Calculated properties

1. LiIr$_6$P$_4$ (space group P$\bar{6}$m2), using the LiCo$_6$P$_4$ cell parameters: PBE density of states within about 0.4 eV of the Fermi energy 0.282 states/eV per atom
2. NaLiCo$_2$O$_4$ (space group Pmm2), uniaxial [001] strain of -0.8%: PET-OMAD-S (machine-learned potential) E(ε) − E(0) 0.116 meV per atom, uniaxial stress (tension positive) -0.452 GPa
3. CaSrZr2O6 (space group P4/mmm): r2SCAN ρ 4.778 g/cc, mean nearest-neighbour distance 2.231 Å, a-axis length 4.133 Å, c lattice constant 8.264 Å, average distance from the Zr site to its 6 nearest neighbors 2.066 Å
4. zinc-blende GaAs, (110) plane strained biaxially by -2%: PBE+D3 (remark: without LO-TO splitting) highest optical phonon frequency at Γ 274 cm⁻¹; vs experiment: unstrained GaAs (F-43m): highest zone-centre phonon = 269.1 cm⁻¹ (polycrystal, 295 K, micro-Raman)
5. 8H-SiC, (0001) plane strained biaxially by +3%: PET-MAD-S 1.6 (machine-learned potential) E(ε) − E(0) 30.21 meV per atom, average in-plane normal stress (+ tensile, − compressive) 14.84 GPa
6. MnFePt$_6$ (space group P4/mmm): r2SCAN volume 14.9 Å³/atom
7. MoReS$_2$Se$_2$ (space group P$\bar{6}$m2): r2SCAN magnetic moment per atom 0.12 μ_B/atom
8. L12 Fe$_3$Pt: LDA density of states within about 0.2 eV of the Fermi energy 1.695 states/eV per atom, Fermi velocity averaged over the Fermi surface 2.685 10⁵ m/s, spin polarisation of the electronic states near the Fermi level 23.50 %, largest on-site spin moment 1.982 Bohr magnetons; vs experiment: ordered moment = 2.7 μB (ordered fcc, for Fe)
9. ZnCdW$_2$O$_8$ (space group P2), uniaxial [100] strain of +0.8%: PBE volume 12.4 Å³/atom
10. HfTi3V2N6 (space group Pmm2): MACE-MPA-0 (machine-learned potential) min. optical phonon freq. at Γ (imag. as negative) -39.98 cm⁻¹
11. SnSi5Ge6 (space group Cm), -2.4% uniaxial strain along [100]: PBE (remark: doubtful: the gap is so narrow that the bands may be inverted) hole effective mass m$_h$* harmonically averaged over directions 0.127 m_0
12. C (space group R$\bar{3}$m), (0001) plane strained biaxially by -2%: rev-vdW-DF2 a-axis length 2.416 Å, c lattice constant 20.44 Å, ρ 2.317 g/cc, mean nearest-neighbour distance 1.395 Å, minimum distance from C to its nearest neighbors 1.395 Å, longest C–neighbour distance in the first coordination sphere 1.395 Å; vs experiment: unstrained C (phase not stated): density = 3.52 g/cm³ (denser of two forms listed)